First-principles data

When a neutral Ta vacancy (V_Ta) in lithium orthotantalate (P2/c) is calculated with r²SCAN, the change in net magnetic moment per vacancy is 1 μB.
When a neutral Si vacancy in Ca3SiO5 (P63mc) (Si-rich) is calculated with r²SCAN, the E_f is 13.9 eV.
We ran r²SCAN on LiAu3Ga (P213) and found that its calculated VBM–CBM gap is 0.0 eV.
When LaNiSn2 (Cmcm) is calculated with r2SCAN+rVV10, the net magnetization is 0.0 μB/atom.
As measured, WSeS (P3m1) has an optical gap of 1.89 eV (film, 1 layer, 4 K, reflectance contrast and photoluminescence). When tungsten sulfoselenide (P-3m1) is calculated with G0W0 with spin-orbit coupling, the calculated VBM–CBM gap is 1.3 eV.
When a neutral Rh vacancy (V_Rh) in BaRh2Ge4S6 (Pbca) is calculated with r²SCAN, the change in net magnetic moment per vacancy is 1 μB.
When ScGaN2 (Pna21) is calculated with HSE06, the ΔH_f is -1.1 eV/atom.
When Ti3C2As (P63/mmc) is calculated with r²SCAN, the calculated VBM–CBM gap is 0.0 eV.
We ran r²SCAN on Sc2AlTe (Cmcm) and found that its K_0 is 68 GPa.
When interstitial N (N_i) in CoAl2 (Fd-3m) is calculated with r²SCAN, the interstitial nitrogen binding energy is 0.46 eV, the change in cell volume induced by one extra nitrogen atom is 10.0 Å3 and the change in the cell's net magnetic moment due to a single nitrogen interstitial is 0.60 μB.
We ran r2SCAN+rVV10 on KDyZnSe3(041) (Cmcm) and found that its specific surface energy is 0.5 J m⁻².
We ran HSE06 on Rb2MgGeTe4 (I-42m) and found that its calculated smallest direct band-gap energy E_g,dir is 1.72 eV and its calculated SOC-corrected band gap is 1.35 eV.
When ZrCuSiAs (P4/nmm) is calculated with r²SCAN, the shear elastic modulus is 83 GPa and the Young's modulus (Y) is 205 GPa.
When the (10-12) surface of NbAl2 (P63/mmc) is calculated with r²SCAN, the specific surface energy is 1.6 J m⁻².
We ran derived from a search for surface states (r2SCAN) on Ba3ZnO4 (R-3c) and found that its surface-to-bulk band gap ratio (semilocal DFT) is 84 %.
We ran vdW-DF-cx on ZrTe2 (P-3m1) and found that its net magnetization is 0.0 μB/atom.
We ran r2SCAN0 on Sr7MnSn8F48 (Fm-3m) and found that its calculated VBM–CBM gap is 7.0 eV.
In the lab, CsNdZnTe3 (Cmcm) shows a density of 5.45 g/cm³ (orthorhombic, 153 K, calculated from X-ray cell). We ran r²SCAN on CsNdZnTe3 (Cmcm) and found that its calculated density is 5.21 g/cc and its formation energy ΔE_cp relative to the most competing phases is -9 meV per atom.
When Ho3Cu7Si4 (C2/m) is calculated with r²SCAN, the K_0 is 122 GPa.
When Ta8Sn (Immm) is calculated with r²SCAN, the K_0 is 192 GPa.
When MgZnTe2(210) (P-4m2) is calculated with r2SCAN+rVV10, the specific surface energy is 0.6 J m⁻².
When TaReSi (Pnma) is calculated with r2SCAN+rVV10, the atomic volume is 15 A^3/atom.
When La2PdGa3 (Cm) is calculated with r²SCAN, the calculated VBM–CBM gap is 0.0 eV.
In the lab, Mg3Bi2 (amorphous) shows an optical gap of 0.26 eV (film, 85 K, as deposited, unannealed, optical absorption). When Mg3Bi2 (Ia-3) is calculated with HSE06, the calculated VBM–CBM gap is 1.0 eV.
When dilute-limit Fe incorporation in MgZr3N4 (I4/mmm) is calculated with r²SCAN, the E_sol(Fe) is 0.79 eV, the solution enthalpy ΔH_sol of Fe at the solid solubility limit is 0.79 eV and the Fe-induced volume change per dopant atom is -0.7 Å3.
We ran r²SCAN on KCo2Si2 (I4/mmm) and found that its shear elastic modulus is 36 GPa and its Young's modulus (Y) is 83 GPa.
We ran r2SCAN+rVV10 on Ta3Sb5O15 (Pnc2) and found that its atomic volume is 14 A^3/atom.
We ran r2SCAN+rVV10 on Ruddlesden-Popper Ba2ZrO4(001) and found that its specific surface energy is 0.8 J m⁻².
When Lu4(Te4O10)(SO4)4 (P-1) is calculated with an optimally tuned hybrid (PBE-based), the tuned percentage of short-range HF exchange is 28.1 % and the mean-square spread of the Wannier orbital chosen for optimal tuning is 1.12 Å².
We ran r2SCAN+rVV10 on the (11-1) surface of Cu2ZnSnTe2Se2 (C2) and found that its specific surface energy is 0.5 J m⁻².
When α-copper pyroarsenate(110) (slab: large) is calculated with learned potential, on a structure that it relaxed and DFT didn't, the H adsorption energy from a machine-learned potential (geometry optimized with that potential, not DFT) is -0.68 eV.
When Zr4N5 (I4/m) is calculated with r²SCAN, the shear elastic modulus is 129 GPa and the Young's modulus (Y) is 322 GPa.